Computed values

DD-r2SCANH with spin-orbit coupling run on H2 K2 O5 Te1 in P-1, triclinic finished: calculated band gap Eg = 7.1 eV
HSE06+D3 run on Ba1 Cd1 I4 in P4/nbm, tetragonal finished: calculated band gap Eg = 3.6 eV
r2SCAN+rVV10 run on B1 P1 S2 Se2 in C2, monoclinic finished: calculated band gap Eg = 1.9 eV
r2SCAN run on Ca1 F6 Sr1 Zn1 in Cmc2_1, orthorhombic finished: calculated band gap Eg = 5.3 eV
HSE06 run on lithium calcium germanate in I-42m, tetragonal finished: calculated band gap Eg = 6.2 eV
DD-r2SCANH with spin-orbit coupling run on Na5 Sb3 Sr2 in I4/mmm, tetragonal finished: calculated band gap Eg = 1.7 eV
HSE06 run on H18 Mg8 Os3 Si1 in Cmmm, orthorhombic finished: calculated band gap Eg = 2.2 eV
HSE06 run on Rb3 Sb1 Te4 in R3c, rhombohedral finished: calculated band gap Eg = 1.3 eV
HSE06+D3 run on titania in Pmmn, orthorhombic finished: calculated band gap Eg = 4.8 eV [lab value: TiO2 (anatase, I41/amd): band gap 3.2 eV]
PBEsol run on Ir1 Zn1 Zr1 in Pnma, orthorhombic finished: calculated band gap Eg = 0.0 eV
r2SCAN run on Lu2 Pd2 Sm1 in R3, rhombohedral (remark: 4f levels left out) finished: calculated band gap Eg = 0.0 eV
HSE06 run on Ba1 Na2 Sn1 Te4 in I-42m, tetragonal finished: calculated band gap Eg = 1.1 eV
an optimally tuned hybrid with spin-orbit coupling run on ordered CsI0.25Br0.75 in P4/mmm, tetragonal finished: calculated band gap Eg = 6.5 eV
HSE06 run on Li2 O5 Os1 in R32, rhombohedral finished: calculated band gap Eg = 3.2 eV
HSE06 run on Cs1 In1 S3 in P2_1/c, monoclinic finished: calculated band gap Eg = 3.2 eV
DD-r2SCANH run on P2O5 in Fdd2 finished: calculated band gap Eg = 10.5 eV [lab value: P2O5 (amorphous): optical gap 8.6 eV (UV absorption edge)]